{"compound": "LaReZn2", "space_group": "P4/mmm", "method": "PBEsol", "mean atomic volume [Å3/atom]": 18.2}
{"compound": "CaGa4O7", "space_group": "C2/c", "system": "-2% biaxial strain in the (001) plane", "method": "GFN1-xTB (tight binding)", "mean atomic volume [Å3/atom]": 12.9, "experiment": "unstrained CaGa4O7 (C2/c): volume = 13.36 Å³/atom (diffraction)"}
{"compound": "NbV2In", "space_group": "Ama2", "system": "+1.5% biaxial strain in the (001) plane", "method": "PET-OMat-S (machine-learned potential)", "mean atomic volume [Å3/atom]": 16.9}
{"compound": "copper(II) fluoride (CuF2)", "space_group": "Pbca", "system": "+0.5% uniaxial strain along [100]", "method": "LDA+U", "mean atomic volume [Å3/atom]": 10.0, "experiment": "unstrained CuF2 (P21/c): volume = 11.45 Å³/atom (diffraction)"}